First-principles data

La2AgP2O [C2/m] was studied in HSE06, where its computed smallest valence-to-conduction band separation at the same k-point equals 0.63 eV and its computed SOC-corrected band gap equals 0.57 eV. GaLaSe2 [Pm] was studied in HSE06, where its computed bandgap energy equals 0.97 eV. The (100) surface of SiAs4Se8 [F-43m] was studied in r²SCAN+rVV10, where its semilocal EA equals 4.39 eV and its E_vac − E_VBM (semilocal DFT) equals 5.10 eV. a (312)-oriented Fe5Ni7 surface [C2/m] (slab: large) was studied in learned potential, on a structure that it relaxed and DFT didn't, where its E_ads(H) from an ML potential on its own relaxed geometry without DFT relaxation equals -0.57 eV, its E_ads(S) from an ML potential on its own relaxed geometry without DFT relaxation equals -2.11 eV and its hydrogen adsorption energy minus sulfur adsorption energy from a machine-learning force field (MLFF), on an MLFF-optimised structure not optimised by DFT equals 1.53 eV. Within r²SCAN, a (02-21)-oriented Co3Ta surface [R-3m] is found to have a work function of 4.71 eV. Within r²SCAN+U+rVV10, CdI2-type nickel dioxide is found to have a cell volume per atom of 9.6 Å^3/atom. Within r²SCAN+rVV10, As4In2SnZn [I-42m] is found to have a cell volume per atom of 26.5 Å^3/atom. Within r²SCAN, Co2Fe8Ge [P-1] is found to have a shear modulus of elasticity of 90 GPa and an elastic modulus (E) of 231 GPa. Co2La6Mg [Immm] was studied in r²SCAN, where its net magnetization equals 0.00 μB/atom. GaTa3 [P42/n] was studied in r²SCAN, where its formation enthalpy equals -0.19 eV/atom. CoCu2O5 [C2/c] was studied in r²SCAN, where its net magnetization equals 0.00 μB/atom. a (010)-oriented BiIn2Te3 surface [Immm] was studied in r²SCAN, where its surface formation energy equals 0.21 J/m2. In2Mg3S6 [C2] was studied in r²SCAN, where its shear modulus of elasticity equals 42 GPa and its elastic modulus (E) equals 102 GPa. Within r²SCAN, a (101)-oriented orthorhombic dinickel silicide surface (no spin) is found to have a surface formation energy of 2.04 J/m2. Within an estimate of Ce³⁺'s light (r²SCAN+U ΔSCF and a learned potential's force constants), ClSSr [Immm] is found to have an estimated Stokes shift of the Ce³⁺ emission of 0.17 eV and an estimated FWHM of each of the two Ce³⁺ emission bands at 300 K of 163 meV. Ni2Ti [I4/mmm] was studied in r²SCAN, where its cell volume per atom equals 12.2 Å^3/atom. K3Zn2F7 [I4/mmm] was studied in HSE06, where its computed bandgap energy equals 6.67 eV. Al2Hf3N [P4132] was studied in r²SCAN, where its cell volume per atom equals 16.1 Å^3/atom. Within r²SCAN+rVV10, lithium zirconium nitride [P-3m1] is found to have a mass density of 4.40 g/cm3, an energy above the convex hull of competing phases of -116 meV per atom and an energy of cohesion of 5.12 eV/atom. Within r²SCAN, a (111)-oriented ferroelectric orthorhombic hafnium oxide surface is found to have a surface formation energy of 1.46 J/m2. a (103)-oriented Ta3Tc surface [P4/mmm] was studied in r²SCAN, where its work function equals 4.38 eV. a (101)-oriented Co2GaNb surface [P4/mmm] was studied in r²SCAN+rVV10, where its work function equals 3.94 eV. Within G0W0 from r²SCAN (with r²SCAN's spin-orbit coupling added), dolomite-type B2O6SnSr [R-3] is found to have a smallest direct bandgap in single-shot GW (G₀W₀) with spin–orbit effects of 7.45 eV and a computed energy of the minimum direct gap above E_g in G₀W₀ with SO coupling of 0.52 eV. monoclinic molybdenum dioxide [P21/c] was studied in r²SCAN, where its net magnetization equals 0.00 μB/atom. Within r²SCAN, BeCu2GeSe4 [I-42m] is found to have a shear modulus of elasticity of 35 GPa and an elastic modulus (E) of 90 GPa. Mn2CrO5 [P-1] was studied in HSE06, where its formation enthalpy equals -1.90 eV/atom. Within r²SCAN+rVV10, OPSmZn [R-3m] is found to have a mass density of 6.38 g/cm3 and an energy above the convex hull of competing phases of -89 meV per atom. Within G0W0 from r²SCAN, before the exciton, CdGe2O5 [P-1] is found to have a computed E_g (G0W0, no excitonic correction) of 4.18 eV. The (121) surface of Ca3Pd4P4 [Immm] was studied in r²SCAN, where its adsorption energy of intact H2S (r²SCAN) equals -0.57 eV. orthorhombic yttrium indium oxide was studied in HSE06, where its computed bandgap energy equals 4.34 eV. Experimentally, YInO3 (P63cm) has a band gap of 3.8 eV (powder, diffuse reflectance edge). The point defect Va_{Te}^× in Cu2PdTe6 [P21/c] (Te-rich) was studied in r²SCAN+rVV10, where its E_f equals 0.86 eV. Within BEEF-vdW, on RPBE's structures, a (001)-oriented HfSbZr surface [I4/mmm] (slab: large) is found to have a CO adsorption energy (BEEF-vdW) of -1.07 eV.